DFT results

wurtzite AlAs (P63mc); PBEsol+D3(BJ); calculated bandgap energy: 1.64 eV; vs experimental value: AlAs (F-43m): band gap 2.13 eV (indirect)
Cs2InGaSe4 (I-42m); DFT-PBEsol; Debye temperature derived from elastic moduli: 158.9 K
ZrCrNbN3 (Imm2); DFT-PBE; mean density of states in a window of roughly ±0.2 eV centred on EF: 0.501 states/eV per atom; spin polarization around the Fermi energy: 25.94 %; highest spin magnetic moment among all atomic sites: 2.977 Bohr magnetons
ZnCdSeTe (P3m1); GLLB-SC; calculated bandgap energy: 1.50 eV
SrMgH4 (P4/mmm); DFT-PBEsol; mean density of states in a window of roughly ±0.2 eV centred on EF: 0.061 states/eV per atom
La2YAlO6 (P4/mmm); DFT-PBEsol; calculated direct gap Eg,dir: 1.802 eV
AlInN2 (Cmmm); DFT-PBE (remark: doubtful: it includes the strain energy of another functional's geometry); E_f: -0.41 eV/atom
MgZnAl4O8 (F-43m), +2.4% biaxial strain in the (001) plane; DFT-PBE; density ρ: 3.881 g/cm³; mean NN distance: 1.926 Å; shortest center-to-vertex distance in the O coordination polyhedron: 1.914 Å; first-shell O bond distance (max.): 1.991 Å; out-of-plane strain ε⊥ for the (001) orientation: -2.603 %
PdAuSn2 (P-3m1), +2% uniaxial strain along [0001]; DFT-PBEsol; V/N: 21.1 A^3/atom
MgZnO2 (P-4m2), -1.5% biaxial strain in the (001) plane; GW (G₀W₀@PBE); calculated direct gap Eg,dir: 3.603 eV; vs experimental value: MgZnO2 (alloy, P63mc): band gap 4.5 eV (film)
scandium oxysulfide (P63/mmc); GW (G₀W₀@PBEsol); calculated bandgap energy: 3.85 eV
Cs2CuScCl6 (P-3m1), -0.5% biaxial strain in the (11-20) plane; DFT-PBEsol; V/N: 26.7 A^3/atom